DFT results

Within vdW-DF3-opt2, Rb<sub>2</sub>PbBr<sub>2</sub>I<sub>2</sub> (I4/mmm) is found to have a formation energy of -1.5 eV per atom.
FeRh<sub>2</sub>S<sub>4</sub> (P-1) (-1% strain applied along the [001] axis) was studied in PBEsol+DMFT, where its largest lasting moment of a d shell in the paramagnet equals 0.774 μB, its largest instantaneous moment of a d shell equals 1.735 μB and its mass enhancement of the quasiparticles equals 1.826.
Within DFT-PBEsol, NaSb (P21/c) is found to have a volume of 29 Å³ per atom. In the lab, NaSb (P21/c) shows a volume of 29.80 Å³/atom (diffraction).
Within LAK, 2H-tungsten ditelluride (pressure: 3 GPa) (remark: doubtful) is found to have a hole mass (harmonic mean over directions) of 0.420 m_e.
Within MACE-MPA-0 (machine-learned potential), HgAl<sub>4</sub>P<sub>4</sub>Te (R3m) is found to have a bulk modulus of 80 GPa.
GeBi<sub>4</sub>S<sub>7</sub> (Cm) was studied in DFT (LDA), where its computed band gap equals 0.7 eV.
Cd3Hg2ZnTe6 (Cm) (+3% biaxial strain in the (001) plane) was studied in Stillinger-Weber (force field), where its energy relative to the unstrained cell equals 13.59 meV/atom and its mean in-plane stress, positive in tension equals 2.163 GPa.
Within SOGGA, Al<sub>5</sub>N<sub>3</sub>As<sub>2</sub> (I4/mmm) is found to have a density of states within about 0.2 eV of the Fermi level of 0.181 states/eV per atom.
Within SevenNet-l3i5 (machine-learned potential), GaB<sub>3</sub>N<sub>3</sub>As (P3m1) is found to have a volume of 9 Å³ per atom.
WTi<sub>3</sub>O<sub>8</sub> (Immm) was studied in DFT (r2SCAN) (remark: doubtful: the average over energy may be far from the value at the Fermi level itself, and can even change the other way), where its density of states within about 0.4 eV of the Fermi level equals 0.378 states/eV per atom.
C<sub>6</sub>H<sub>4</sub>N<sub>2</sub>Se (P2<sub>1</sub>/c) (pressure: 6 GPa) was studied in HSE06+D3(BJ), where its computed smallest direct gap equals 3.778 eV.
Within SevenNet-0 (machine-learned potential), Ru<sub>9</sub>Rh (P-6m2) (remark: without LO-TO splitting) is found to have a highest zone-center phonon of 248 cm⁻¹.
MgLa2SiO6 (R-3) was studied in vdW-DF-cx, where its electron effective mass equals 0.96 electron masses.
K<sub>2</sub>ZrPoO<sub>6</sub> (P4/mmm) (P4/mmm ordered phase, 67% dissimilar pairs) was studied in PET-MAD-S 1.6 (machine-learned potential), where its volume equals 14 Å³ per atom.
ordered Cd<sub>0.125</sub>Zn<sub>0.875</sub>O (P3m1) was studied in DFT (r2SCAN), where its formation energy equals -1.6 eV per atom.
Ru<sub>2</sub>NiAl<sub>4</sub> (R-3m) was studied in hybrid DFT (HSE06), where its density of states within about 0.2 eV of the Fermi level equals 0.252 states/eV per atom.